DFT results

* Cr9Cu3O16 in C2: PBE+U enthalpy of formation -2.02 eV/atom
* NiPd in Pm-3m: LAK (remark: doubtful: it includes the strain energy of another functional's geometry) ΔE (vs. P4/mmm phase) 31.31 meV/atom
* ReS4V, two-dimensional structure, on the lattice of MoReS4: PW91 valence band maximum below the vacuum level 5.56 eV
* In4P3As in Amm2, +1% uniaxial strain along [001]: HSE06@PBE theoretical electronic band gap 1.01 eV
* Br3Si in C2/m, +3.38% shear strain between [100] and [010]: r2SCAN theoretical electronic band gap 4.52 eV
* Al8CuMo2Ni in P4/mmm: PBE theoretical electronic band gap 0.00 eV
* rhombohedral LiNbO3 in R3c, -1.5% biaxial strain in the (10-10) plane: PBEsol mean atomic volume 10.3 Å³ per atom; vs observed: unstrained LiNbO3 (R3c): volume 10.55 Å³/atom (diffraction)
* ReSeTe, two-dimensional structure: PET-OMAD-S (machine-learned potential) average in-plane Young's modulus of the sheet 59.59 N/m
* CHf in P63/mmc: revPBE density of states within about 0.2 eV of the Fermi energy 0.087 states/eV per atom
* OZn in F-43m: PBEsol Poisson's ratio (Voigt–Reuss–Hill average) 0.375, vL (polycrystal) 5.889 km/s, shear sound speed (polycrystalline) 2.633 km/s, Debye temperature from elastic wave velocities 388.0 K; vs observed: OZn (P63mc): longitudinal speed of sound 6.4 km/s (300 K), transverse speed of sound 3 km/s; OZn (wurtzite, P63mc): Debye temperature 400 K (300 K); OZn (zincite, P63mc): Poisson's ratio 0.357
* In3GaAs4 in P3m1: PBEsol enthalpy of formation -0.20 eV/atom
* rocksalt NNb, on the lattice of ZrN: r2SCAN density of states within about 0.2 eV of the Fermi energy 0.517 states/eV per atom
* In2O in Pn-3m: revPBE (remark: without LO-TO splitting) highest-frequency Γ mode without LO–TO splitting 224 cm-1
* BeCd3S3Se in R3m: PBEsol static dielectric constant 9.9
* LaRh2As2 in P4/nmm, +1.5% biaxial strain in the (001) plane, other dimensions held: PW91 density of states within about 0.2 eV of the Fermi energy 0.752 states/eV per atom
* AsLaO4 in Cmc21: SevenNet-l3i5 (machine-learned potential) enthalpy of formation -2.21 eV/atom; vs observed: AsLaO4 (P21/c): formation enthalpy -1556.9 kJ/mol (298 K)